{"compound": "Zr3TiO8", "space_group": "I-42m", "system": "+1.6% biaxial strain in the (001) plane", "method": "WC", "calculated band gap [eV]": 3.35}
{"compound": "BaMoSe3", "space_group": "P63/mmc", "system": "at 2 GPa", "method": "r2SCAN", "lattice constant a [Å]": 6.987, "lattice constant c [Å]": 5.978, "density [g/cm³]": 6.178, "mean distance to the nearest neighbour [Å]": 2.748, "shortest distance from Se to its first shell of neighbours [Å]": 2.561, "longest distance from Se to its first shell of neighbours [Å]": 2.561}
{"compound": "C₁₂H₁₂S₄", "space_group": "P2₁/c", "method": "r²SCAN+D3(BJ)", "lowest optical phonon at the zone centre (negative if imaginary) [cm⁻¹]": 18.73}
{"compound": "Au₂HgSiS₃Se", "space_group": "Cm", "method": "evGW0@r²SCAN", "calculated smallest direct gap [eV]": 1.385, "median energy of the optical transitions [eV]": 5.656}
{"compound": "Hf4ZrTiS2Se10", "space_group": "P1", "system": "+3% biaxial strain in the (001) plane, other dimensions held", "method": "rev-vdW-DF2", "energy relative to the unstrained cell [meV/atom]": 11.08, "mean in-plane stress, positive in tension [GPa]": 2.352}
{"compound": "C₈H₁₂O₄", "space_group": "P1̄", "system": "at 8 GPa", "method": "r²SCAN+D3(BJ)", "volume [Å³/atom]": 6.4, "measured": "C8H12O4 (P-1) at ambient pressure: volume 8.83 Å³/atom (296 K, diffraction)"}
{"compound": "vanadium nickel telluride VNi₂Te₆", "space_group": "C2/m", "system": "at 3 GPa", "method": "r²SCAN+D3(BJ)", "net moment [μB/atom]": 0.22}
{"compound": "titanium vanadium sulfide TiVS₂", "space_group": "P3̄m1", "method": "PBEsol", "volume [Å³/atom]": 13.5}
{"compound": "triclinic rubrene (C42H28)", "space_group": "P-1", "method": "rVV10", "remark": "doubtful: the cell isn't fully relaxed", "mean electron mass [m_e]": 4.62}
{"compound": "cadmium silicon phosphide chalcopyrite", "system": "+1.5% biaxial strain in the (001) plane, other dimensions held", "method": "r2SCAN", "mean electron mass [m_e]": 0.35}
{"compound": "CdMgSe2", "space_group": "Cmc21", "method": "HSE06", "calculated band gap [eV]": 1.51}
{"compound": "MgCoSn2O6", "space_group": "R3", "method": "HSE06", "net moment [μB/atom]": 0.30}